tetragonal SrAl2ZrO6 in No. 123 was studied in DFT (LDA), where its calculated direct gap Eg,dir equals 2.243 eV.

tetragonal SrSe2 in No. 140 (same cell size and shape as SrS2) was studied in HSE06@PBE, where its calculated direct gap Eg,dir equals 2.204 eV.

Within DFT (r2SCAN), a sheet of Sn2ZnO3 (remark: doubtful: it relaxed to a cell whose proportions differ from the given one's by over 8%) is found to have a calculated direct gap Eg,dir of 2.662 eV.

tetragonal HfSiO4 in No. 113 was studied in HSE06@PBE, where its calculated direct gap Eg,dir equals 5.085 eV.

tetragonal ordered GaP0.25As0.75 in No. 115 was studied in DFT-PBEsol, where its calculated direct gap Eg,dir equals 0.732 eV. Measurements on GaP0.25As0.75 (alloy, F-43m) find a band gap of 1.72 eV (film, photoluminescence).

laurite (RuS2) (starting from the P1 structure) was studied in r2SCAN+D3(BJ), where its calculated direct gap Eg,dir equals 1.153 eV. Experiment gives it a smallest direct gap of 1.85 eV.

Within HSE06@PBE, dolomite-type SrB2SnO6 (+3% (0001) biaxial strain, out-of-plane dimension fixed) is found to have a calculated direct gap Eg,dir of 5.368 eV.

Within PBE+D3(BJ), monoclinic MgSn5O6 in No. 8 (under 3 GPa pressure) is found to have a calculated direct gap Eg,dir of 0.903 eV.